Computed values

[DFT (r2SCAN)] monoclinic Hf₂PtGe₂(010) surface (C2/m, no. 12), 6.1 Å slab: WF = 4.52 eV
[HISS] rhombohedral BaMg₂Zn₂Ge₂(112̄0) surface (R3̄m, no. 166), 4.5 Å slab (remark: doubtful: this k-mesh is coarse for a metal): ionization energy = 3.60 eV
[hybrid DFT (HSE06)] Pt2Cu (Pnma), (001) surface, 16.2 Å film: theoretical energy gap = 0.00 eV
[r2SCAN+SOC] tetragonal Ti₄GeSi(101) surface (P4/mcc, no. 124), 9.6 Å slab (remark: doubtful: it includes the strain energy of another functional's geometry): E_surf = 2.10 J/m²
[hybrid DFT (HSE06)] Mn4FePtNi4, (110) film, about 9 Å thick (on the ordered crystal's own axes), with Pd for the outermost Mn: theoretical energy gap = 0.00 eV
[MACE-MPA-0 (machine-learned potential)] orthorhombic Ga₃AlAs₄ (Amm2, no. 38): formation energy per atom = -0.39 eV per atom
[MACE-MPA-0 (machine-learned potential)] Zn2SnSiN4 (Pmn21), (010) surface, 11.2 Å film: E_surf = 1.00 J/m²
[optB88-vdW] trigonal SnPt₃Se₈ (P3̄m1, no. 164), neutral Pt vacancy (VPt) (site 2 of 2), relative to the pure elements, supercell of 36 atoms (remark: doubtful: it includes the strain energy of another functional's geometry): defect formation enthalpy ΔHf = 2.81 eV
[hybrid DFT (HSE06)] monoclinic In₂AsPS₂ (Pm, no. 6) (remark: doubtful: it includes the strain energy of another functional's geometry): energy of mixing ΔE_mix (reference states: InAsS and InPS, both in space group P21/m) = 0.889 meV per atom
[DFT (r2SCAN)] orthorhombic PbO₂ (Pnma, no. 62), Co on the Pb site (CoPb), 1-in-8 replacement: unit-cell edge length a = 8.293 Å, lattice parameter b = 3.398 Å, unit-cell parameter c = 5.594 Å, average distance from the impurity site to the 7 nearest atoms = 2.069 Å, atomic volume change ΔΩ/Ω0 = -1.857 %
[DFT (LDA)] monoclinic RuAsSe(001) surface (P2₁/c, no. 14), 5.7 Å slab: WF = 5.19 eV
[DFT (PBEsol)] C49 ZrSi₂: electronic density of states near the Fermi level (within about 0.4 eV) = 0.249 states/eV per atom
[PBE0] rhombohedral InAl₄P₃Sb₂ (R3m, no. 160): theoretical widest band gap in the vicinity of the Fermi level = 1.891 eV, theoretical energy gap between occupied and unoccupied states = 1.891 eV
[PET-OMat-S (machine-learned potential)] Mn2FeSn (F-43m): incompressibility = 114 GPa
[hybrid DFT (HSE06)] monoclinic CdHgSeTe (P2, no. 3), Al on the Hg site (AlHg) (next to 2 Se and 2 Te), 1-in-6 replacement: theoretical energy gap between occupied and unoccupied states = 0.000 eV
[DFT (r2SCAN)] Nb4N5 (I4/m), (100) surface, 10.2 Å film: average nearest-neighbor distance = 2.037 Å, extent of the slab's atomic coordinates along the surface normal = 9.770 Å, smallest interatomic separation = 1.874 Å
[DFT (r2SCAN)] LaFeO3 (R-3c), (11-20) surface, 5.4 Å film: theoretical energy gap = 0.00 eV
[N12] tetragonal Sc₃RhCo₂ (P4/mmm, no. 123): net spin moment = 0.00 μB per atom
[EAM (force field)] rhombohedral NiAgCu₂(112̄0) surface (R3m, no. 160), 5.3 Å slab: E_surf = 1.41 J/m²
[DFT (LDA)] orthorhombic W₂Mo(001) surface (Cmcm, no. 63), 4.5 Å slab (remark: doubtful: it includes the strain energy of another functional's geometry): E_surf = 3.52 J/m²
[GAM] orthorhombic BaZnOS (Pca2₁, no. 29): theoretical energy gap = 2.16 eV [measured: BaZnOS (Cmcm): optical gap 3.9 eV (give or take 0.3, at an unstated temperature, by diffuse-reflectance spectroscopy)]
[mBEEF] Mg3ZrPd4 (P4/mmm), neutral Mg vacancy (8-fold site), 32-atom cell, from the pure elements (remark: doubtful: it includes the strain energy of another functional's geometry): defect formation enthalpy ΔHf = 2.52 eV
[hybrid DFT (HSE06)] monoclinic BaMoO₄ (C2/c, no. 15), Ca on the Mo site (CaMo), 1-in-4 replacement (remark: doubtful: it includes the strain energy of another functional's geometry): substitutional energy = 8.32 eV
[hybrid DFT (HSE06)] NpSbSe (P4/nmm): highest spin magnetic moment among all atomic sites = 3.688 Bohr magnetons
[DFT (LDA)] orthorhombic TiMoSiGe (Pmm2, no. 25), Bi on the Ge site (BiGe), 1-in-8 replacement (remark: doubtful: it includes the strain energy of another functional's geometry): substitutional energy = 1.74 eV
[DFT (r2SCAN)] orthorhombic Sr₄RuGaO₈ (Cmmm, no. 65) (remark: not the ground state): highest spin magnetic moment among all atomic sites = 1.717 Bohr magnetons
[DFT (r2SCAN)] orthorhombic Au₅CuNi₃ (Fmm2, no. 42) (remark: doubtful: it includes the strain energy of another functional's geometry): energy of mixing ΔE_mix (reference states: Au₅Cu₄ and Au₅Ni₄, both in space group I4/mmm) = 4.358 meV per atom
[DFT (LDA)] tetragonal AgCu₂Al₂(101) surface (P4/mbm, no. 127), 10.3 Å slab: WF = 4.77 eV
[DFT (PBEsol)] hexagonal Ta₂Nb₃CN₄ (P6̄m2, no. 187), vanadium on the Nb site (site 2 of 2), 1-in-12 replacement: substitutional energy = 0.42 eV
[r2SCAN+rVV10] ScNi2Ga (Fm-3m), Ti substituting for Sc, 1 in 8: electronic density of states near the Fermi level (within about 0.4 eV) = 0.630 states/eV per atom
[sX-LDA] monoclinic Li₂TeS₃(001) surface (P2₁/c, no. 14), 7.7 Å slab: ionization energy = 6.12 eV
[DFT (r2SCAN)] Al2S3 (R-3), Ge substituting for Al (site 2 of 3), 1 in 16: net spin magnetization integrated over the cell = 1 Bohr magnetons, highest spin magnetic moment among all atomic sites = 0.230 Bohr magnetons